First-principles data

Q: What does LDA give for Cu3Ni (space group P-6m2)?
A: The cell volume per atom is 10.6 A^3/atom.

Task: estimate the LAK result for A15 V3Ir (space group Pm-3n).
Answer: DOS near E_F (about ±0.2 eV) 0.439 states/eV per atom

Q: What does PET-OMAD-S (machine-learned potential) give for hexagonal CdPt (space group P-6m2)?
A: The elastic stiffness coefficient c44 is 49.36 GPa, the ν_VRH is 0.362, the polycrystalline longitudinal sound velocity is 3.789 km s⁻¹, the isotropic aggregate V_S is 1.760 km s⁻¹ and the θ_D from the mean sound velocity is 230.4 K.

Task: estimate the LDA result for cubic ZnLa (space group Pm-3m).
Answer: DOS near E_F (about ±0.2 eV) 0.961 states/eV per atom, mean carrier speed at the Fermi energy 4.543 10⁵ m/s, ħω_p (directional average) 5.340 eV and directionally averaged resistivity–mean free path product 10.14 10⁻¹⁶ Ω m²

Task: estimate the MACE-MPA-0 (machine-learned potential) result for tetragonal GaB2N2P (space group I-4m2) (+2.4% biaxial strain in the (001) plane).
Answer: energy difference ΔE with respect to the unstrained lattice 5.694 meV/atom and mean in-plane stress σ_∥ (positive = tensile) 4.002 GPa

Task: estimate the PBEsol result for A15 Ta3Au (space group Pm-3n).
Answer: DOS near E_F (about ±0.2 eV) 1.392 states/eV per atom

Experiment gives LiNbO3 (R3c) at ambient pressure a volume of 10.61 Å³/atom (293 K, diffraction).
Q: What does PET-OMAD-S (machine-learned potential) give for ferroelectric lithium niobate (space group R3c) (at 4 GPa)?
A: The cell volume per atom is 10.2 A^3/atom.

In experiments on Ag (Fm-3m), the electron–phonon coupling constant is 0.13 (recommended thermodynamic lambda).
Task: estimate the PBEsol result for cubic silver (Ag) (space group Fm-3m).
Answer: dimensionless electron–phonon coupling λ_el-ph 0.122 and electron mean free path (EMFP) at 300 K 52.51 nm

Q: What does PBE+D3(BJ) give for 2H-tin disulfide (space group P-3m1)?
A: The m_h* (harmonic average over directions) is 0.666 mₑ, the Hill shear modulus is 23.23 GPa, the Young's modulus E in the Hill approximation is 57.27 GPa, the elastic stiffness coefficient c11 is 126.4 GPa and the elastic stiffness coefficient c12 is 32.85 GPa.

Q: What does PBEsol give for AlBNAs (space group R3m) (-1% biaxial strain in the (0001) plane)?
A: The Hill shear modulus is 104.2 GPa, the Young's modulus E in the Hill approximation is 257.8 GPa, the elastic stiffness coefficient c11 is 357.2 GPa, the elastic stiffness coefficient c12 is 85.00 GPa, the elastic stiffness coefficient c13 is 56.71 GPa and the elastic stiffness coefficient c33 is 361.4 GPa.

Task: estimate the PBE result for rhombohedral Al2NP (space group R-3m).
Answer: cell volume per atom 12.1 A^3/atom

Q: What does HSE06@PBE give for rhombohedral zinc metasilicate (ZnSiO3) (space group R-3c)?
A: The calculated smallest direct gap is 4.876 eV.

Task: estimate the LDA result for cubic Y2TlAg (space group Fm-3m).
Answer: cell volume per atom 23.7 A^3/atom

Measurements on InN (P63mc) find a volume of 15.39 Å³/atom (diffraction).
Task: estimate the r2SCAN result for rock-salt InN (space group Fm-3m).
Answer: cell volume per atom 12.6 A^3/atom

When unstrained PbTiO3 (P4mm) is measured, the volume is 12.63 Å³/atom (diffraction).
Q: What does PBE give for tetragonal lead titanate (-2% biaxial strain in the (001) plane) (remark: doubtful: it relaxed to a cell whose proportions differ from the given one's by over 8%)?
A: The cell volume per atom is 14.0 A^3/atom.

Experiment gives unstrained MgAl2C2 (P-3m1) a = 3.377, c = 5.807 Å (single crystal, single-crystal X-ray diffraction).
Task: estimate the PBEsol result for T2-MgAl2C2 (-3% uniaxial strain along [11-20]).
Answer: length of lattice vector a 3.382 Å, lattice constant c 5.798 Å, D_calc 3.024 g cm⁻³, mean nearest-neighbour distance 2.073 Å, minimum distance from Al to its nearest neighbors 1.983 Å and largest Al–ligand distance in the first coordination shell 2.211 Å

As measured, ZnSe (F-43m) has a volume of 22.76 Å³/atom (diffraction).
Q: What does PBEsol give for zinc-blende ZnSe?
A: The cell volume per atom is 22.3 A^3/atom.

Q: What does HSE06@PBE give for NaNCO (space group R3m) (+2% biaxial strain in the (11-20) plane)?
A: The calculated smallest direct gap is 6.020 eV.

Task: estimate the revPBE result for hexagonal ZrNbN2 (space group P-6m2).
Answer: formation energy -1.44 eV per atom

Q: What does PBE+D3(BJ) give for cubic Sr4Te3S (space group Pm-3m)?
A: The m_h* (harmonic average over directions) is 0.313 mₑ.

Q: What does MACE-MPA-0+D3(BJ) (machine-learned potential) give for B3N2P (space group I-4m2) (+2% biaxial strain in the (100) plane)?
A: The cell volume per atom is 7.6 A^3/atom.

Task: estimate the PET-OMAD-S (machine-learned potential) result for BeZn3S4 (space group P-43m).
Answer: Hill shear modulus 39.95 GPa, Young's modulus E in the Hill approximation 102.7 GPa, highest Γ-point phonon frequency of the simulation cell 508.7 cm⁻¹, mixing energy relative to ZnS and BeS in the F-43m structure 16.01 meV/atom, ν_VRH 0.286 and polycrystalline longitudinal sound velocity 5.863 km s⁻¹

In experiments on unstrained Ir (Fm-3m), the band gap is 0 eV (a metal, no gap).
Q: What does r2SCAN give for fcc iridium (+3% biaxial strain in the (001) plane, other dimensions held)?
A: The calculated energy band gap is 0.00 eV.

Q: What does LDA give for trigonal GaBP2 (space group P3m1)?
A: The min. optical phonon freq. at Γ (imag. as negative) is 111.9 cm⁻¹.